Computed values

According to BEEF-vdW, B3 aluminium antimonide has an a-axis lattice constant of 6.256 angstrom. When AlSb (F-43m) is measured, a = 6.136 Å (zincblende, 298 K).
According to HSE06+D3, inverse Heusler Fe2CoGa has an a-axis lattice constant of 5.744 angstrom.
According to revPBE+D3, Na2O (disodium oxide) (Fm-3m, no. 225) has an a-axis lattice constant of 5.480 angstrom. When it is measured, a = 5.55 Å (295 K).
According to r2SCAN+D3, cubic BaZrO3 (Pm-3m) has an a-axis lattice constant of 4.194 angstrom. When BaZrO3 (Pm-3m) is measured, a = 4.193 Å (cubic perovskite).
At the r²SCAN level, CuP2 (P21/c) shows an a-axis lattice constant of 5.764 angstrom, a unit cell dimension b of 4.792 angstrom, a cell length c of 7.505 angstrom and a beta of 112.48 degrees. In the lab, it shows a = 5.8, b = 4.806, c = 7.526 Å (X-ray diffraction, on the paper's own axes).
According to r2SCAN+D4, YCd4O(BO3)3 (Cm, no. 8) has an a-axis lattice constant of 7.903 angstrom, a unit cell dimension b of 15.676 angstrom, a cell length c of 3.480 angstrom and a beta of 99.91 degrees.
At the r²SCAN level, chalcopyrite lithium indium ditelluride shows an a-axis lattice constant of 6.532 angstrom and a cell length c of 12.671 angstrom. As measured, it has a = 6.418, c = 12.498 Å (chalcopyrite).
At the MS2 level, Hg3Se2Br2 (C2/m, no. 12) shows an a-axis lattice constant of 17.749 angstrom, a unit cell dimension b of 9.506 angstrom, a cell length c of 9.927 angstrom and a beta of 90.67 degrees. In the lab, Hg3Se2Br2 (C2/m) shows a = 17.529, b = 9.408, c = 9.775 Å (on the paper's own axes).
According to rev-vdW-DF2, K3B6O10Br (R3m, no. 160) has an a-axis lattice constant of 10.145 angstrom and a cell length c of 8.830 angstrom. Measurements on K3B6O10Br (R3m) find a = 10.115, c = 8.859 Å (293 K, diffraction).
According to HSE, C15 LaPt2 (Fd-3m) has an a-axis lattice constant of 7.810 angstrom. When it is measured, a = 7.776 Å (C15).
At the SCAN level, haydeeite (Cu3Mg(OH)6Cl2) shows an a-axis lattice constant of 6.206 angstrom and a cell length c of 5.760 angstrom. When Cu3Mg(OH)6Cl2 (P-3m1) is measured, a = 6.273, c = 5.747 Å (293 K, diffraction).
According to r2SCAN+D3, RbCaF3 (Pm-3m) has an a-axis lattice constant of 4.432 angstrom. In experiments on it, a = 4.445 Å (diffraction).